Calculated properties

crystal  space group  system  theory  remark  result  expt.
B19′ ZrCu martensite  -  -  r²SCAN  -  bulk modulus 125 GPa  ZrCu (amorphous): bulk modulus = 101.2 GPa
MnSn$_3$Ge$_8$Te$_{12}$  Cm, no. 8  -  r2SCAN+rVV10  -  formation energy -0.11 eV per atom  -
MgHf$_3$N$_4$(100) surface  Cmmm, no. 65  -  r²SCAN  -  adsorption energy of whole H2O in r2SCAN -0.69 eV  -
NiRu3P2  Pmc21  (102) surface  r²SCAN  -  adsorption energy of H2O by r2SCAN -0.77 eV; adsorption energy of NH3 by r2SCAN -1.20 eV; adsorption energy of H2O less that of NH3 by r2SCAN 0.433 eV  -
Mg$_3$HgO$_4$  Pm$\bar{3}$m, no. 221  -  r²SCAN  -  computed band gap 0.00 eV  -
o-HfO$_2$  Pca2$_1$, no. 29  -  HSE06  -  computed least direct gap 6.34 eV  HfO2 (phase not stated): smallest direct gap = 5.9 eV
Na$_3$AlSe$_3$  P2$_1$/c, no. 14  -  r2SCAN+rVV10  -  volume 24.6 Å³ per atom  volume = 25.46 Å³/atom (diffraction)
In6ReO12  R-3  -  HSE06  -  computed least direct gap 1.56 eV; density 7.61 g/cm³; energy above competing phases 46 meV/atom  -
NiPdAs(11$\bar{2}$1) surface  P$\bar{6}$2m, no. 189  -  r²SCAN  -  adsorption energy of H2O by r2SCAN -0.44 eV; adsorption energy of NH3 by r2SCAN -0.87 eV; adsorption energy of H2O less that of NH3 by r2SCAN 0.43 eV  -
CeRu2CP  Cmcm, #63  -  r²SCAN  the magnetic order is undecided  largest atomic moment 0.66 μB; magnetisation 0.00 T; size of the spin polarisation at Fermi level 0.00 %; lead of parallel spins over the best other order -3 meV per magnetic atom  -
Ag$_4$HgGe$_2$S$_7$  Cc, no. 9  -  r2SCAN+rVV10  -  net magnetic moment 0.00 μB per atom  -
Pd2Si3  P63/mmc  -  r²SCAN  -  formation energy -0.27 eV per atom  -
Ca16Sn15SiO48  P-1  -  r2SCANh  -  density 5.54 g/cm³; energy above competing phases 26 meV/atom  -
PtGeSe  Pca21  -  r²SCAN  -  density 10.33 g/cm³; energy above competing phases -187 meV/atom; cohesive energy 4.65 eV/atom  density = 10.52 g/cm³ (orthorhombic, X-ray density)
Au$_3$AsS$_4$(105) surface  I$\bar{4}$2m, no. 121  -  r²SCAN  perhaps lowered by a distortion  surface energy 0.00 J/m²  -
Sc$_2$TaB$_6$  P6/mmm, no. 191  -  r2SCAN+rVV10  -  formation energy -0.98 eV per atom  -
β-AgVO$_3$  Cm, no. 8  start: HSE06  GW (G0W0 from HSE06)  -  computed band gap 3.03 eV  -
Fe$_2$IrSi  F$\bar{4}$3m, no. 216  -  r²SCAN  -  formation energy -0.37 eV per atom  -
Hf$_2$ZrN  Cmmm, no. 65  -  r²SCAN  -  shear modulus 81 GPa; Young's modulus 205 GPa  -
ZrTi$_3$As$_2$(001) surface  I4mm, no. 107  -  the study of adsorption in HSE06 (starting from r2SCAN's structures)  -  adsorption energy of OH by HSE06 -1.68 eV; adsorption energy of Cl by HSE06 -2.44 eV; adsorption energy of Cl less that of OH by HSE06 -0.762 eV  -
Cu2HgSiTe3Se  Cm  -  r²SCAN  -  formation energy -0.19 eV per atom  -
Ag$_2$ZnGeSeS$_3$  Cm, no. 8  -  r2SCAN+rVV10  -  electron mass in the lightest direction 0.15 mₑ; electron mass in the heaviest direction 0.22 mₑ; electrons' distance to the next band at their edge 1.95 eV; electrons' least distance to the next band, among the states near their edge 1.84 eV; distance from the electrons' edge to the other spin's 0.00 eV; hole mass in the lightest direction 0.37 mₑ  -
Mg$_2$HgTe$_3$  Cc, no. 9  -  HSE06  -  computed band gap 2.02 eV  -
TbNb$_2$Al$_4$(110) surface  I4/mmm, no. 139  -  r²SCAN  -  surface energy 1.81 J/m²  -
Ba$_3$Al$_3$N$_5$  P$\bar{1}$, no. 2  -  r²SCAN  -  bulk modulus 102 GPa  -
Bi$_{15}$ScO$_{24}$  Pm, no. 6  -  r²SCAN  -  density 8.79 g/cm³; energy above competing phases 42 meV/atom; cohesive energy 4.06 eV/atom  -
zinc-blende GaN  -  interstitial cobalt atom  r2SCAN, against HSE06's band edges  -  defect's donor level, below the conduction-band bottom 0.07 eV; defect's deepest level, from the nearer band edge 1.40 eV  -
In$_3$GaBi$_4$(102) surface  I$\bar{4}$2m, no. 121  -  r²SCAN  on (102), next to Bi and Ga  barrier to splitting gaseous H2 in r2SCAN 1.3 eV; energy of H2's fragments side by side in r2SCAN 0.61 eV; transition-state energy for splitting H2 in r2SCAN 1.30 eV  -
Ta3Te2  I4/mmm  -  optB86b-vdW  -  net magnetic moment 0.00 μB per atom  -
CuZr$_{32}$Te$_{31}$  Cm, no. 8  -  r²SCAN  the magnetic order is undecided  net magnetic moment 0.00 μB per atom  -
Gd$_2$Cu  I4/mmm, no. 139  -  r²SCAN  -  density 8.38 g/cm³; energy above competing phases 11 meV/atom; cohesive energy 4.09 eV/atom; states at Fermi level 0.66 per eV per atom  -
Pu$_6$TaO$_{12}$  R$\bar{3}$, no. 148  -  r²SCAN  -  density 10.94 g/cm³; energy above competing phases -3 meV/atom; cohesive energy 6.72 eV/atom; states at Fermi level 0.72 per eV per atom  -